According to DFT-PBEsol, Ca2AgN(110) (Cmcm, no. 63) (10.4-Å-thick slab) has a calculated bandgap of 0.00 eV.

At the HISS level, YAgSSe(10-11) (R-3m, no. 166) (11.2-Å-thick slab) shows a calculated bandgap of 2.57 eV.

According to HSE12s, the (001) surface of KHfO3 (C2/c) (8.3 Å film) has a calculated bandgap of 4.79 eV.

At the DFT-HSE06 level, BaPd2SnSb(100) (P4/nmm, no. 129) (4.7-Å-thick slab) shows a calculated bandgap of 0.00 eV.

According to DFT-PBEsol, Sb4As2Se3 (C2/m, no. 12) has a calculated bandgap of 0.00 eV.

Experimentally, GaAl2N3 (alloy, P63mc) has a band gap of 4.87 eV (film, optical transmittance and reflectance). According to DFT-PBEsol, GaAl2N3(100) (I-4m2, no. 119) (6.3-Å-thick slab) has a calculated bandgap of 2.20 eV.

According to DFT-r2SCAN, the (110) surface of TiCoAgAl (P4mm) (8.0 Å film) has a calculated bandgap of 0.00 eV.

At the optB88-vdW level, Nb3WMo2 (Cm) shows a calculated bandgap of 0.00 eV.

According to DFT-PBEsol, CoPt4(110) (I4/m, no. 87) (4.3-Å-thick slab) has a calculated bandgap of 0.00 eV.

According to HISS, BaPdO3(010) (C2/m, no. 12) (11.3-Å-thick slab) has a calculated bandgap of 3.56 eV.

According to DFT-r2SCAN, Sc2FeAg(110) (P4/mmm, no. 123) (8.8-Å-thick slab) (remark: doubtful) has a calculated bandgap of 0.00 eV.

According to DFT-PBEsol, a thin (110)-oriented layer of CdZnS2 (~10 Å slab cut parallel to {21-30} of the hexagonal parent structure, with Te occupying the outermost S sites) has a calculated bandgap of 1.32 eV.

According to DFT-r2SCAN, CrIr(110) (P4/mmm, no. 123) (13.1-Å-thick slab) has a calculated bandgap of 0.00 eV.

At the DFT-PBEsol level, ScTiVIr2 (I-4m2) (remark: doubtful: it relaxed to a cell whose proportions differ from the given one's by over 8%) shows a calculated bandgap of 0.00 eV.

At the HISS level, Nb4CrSi3(101) (I4/mcm, no. 140) (4.4-Å-thick slab) shows a calculated bandgap of 0.00 eV.

According to DFT-r2SCAN, Ba3SrN2FBr (Pm, no. 6) has a calculated bandgap of 1.43 eV.

Experiment gives Ru2Ge3 (P-4c2) a band gap of 0.34 eV (tetragonal (high-temperature), high-temperature phase, from resistivity, resistivity vs temperature). According to TPSSh, Ru2Ge3 (P-4c2) has a calculated bandgap of 0.82 eV.

At the DFT-HSE06 level, Ca2RhAl3(10-10) (P6_3/mmc, no. 194) (9.6-Å-thick slab) shows a calculated bandgap of 0.00 eV.

In the lab, BiTeCl (P63mc) shows a band gap of 0.77 eV (an absorption edge that doping may raise slightly, at 5 K, by infrared transmission, on thin flakes). According to rev-vdW-DF2, BiTeCl (P63mc) has a calculated bandgap of 1.14 eV.

At the HSE12s level, the (0001) surface of Au2AgZn4 (R-3m) (13.8 Å film) shows a calculated bandgap of 0.00 eV.

According to DFT (LDA), NbCo (Pnma, no. 62) has a calculated bandgap of 0.00 eV.

At the GLLB-SC level, Tl2HgSe2 (Pbam, no. 55) shows a calculated bandgap of 1.50 eV.

At the HSE06+D3(BJ) level, Zr4TeS7 (Cm) shows a calculated bandgap of 0.33 eV.

In the lab, YTaO4 (C2/c) shows a band gap of 5.0 eV (transmittance). At the DFT-PBEsol level, M-yttrium tantalate shows a calculated bandgap of 3.95 eV.

At the BEEF-vdW level, the (10-11) surface of Sc2C (R-3m) (14.1 Å film) shows a calculated bandgap of 0.00 eV.

At the HISS level, Sr3Zn2Sn4(010) (C2/m, no. 12) (9.3-Å-thick slab) shows a calculated bandgap of 0.00 eV.

According to DFT-HSE06, Sr3Ga4(100) (Immm, no. 71) (6.4-Å-thick slab) has a calculated bandgap of 0.00 eV.

According to DFT-HSE06, Ti2RuAu(110) (P4/mmm, no. 123) (10.7-Å-thick slab) has a calculated bandgap of 0.00 eV.

According to DFT-HSE06, InGa2B2P5(11-20) (R3m, no. 160) (5.4-Å-thick slab) (remark: doubtful: the cells may differ in a second way, such as a distortion that only some of them made, so their differences needn't come from the stated change) has a calculated bandgap of 0.55 eV.

At the r2SCAN+rVV10 level, Si2GeSn(100) (P2/m, no. 10) (slab thickness 13.3 Å, H-passivated) shows a calculated bandgap of 0.27 eV.

At the N12-SX level, Cu2CdSiSSe3(010) (Cm, no. 8) (8.0-Å-thick slab) shows a calculated bandgap of 2.24 eV.

According to r2SCAN+D3(BJ), a sheet of TaMoS4 (Pc) (2 layers) has a calculated bandgap of 0.00 eV.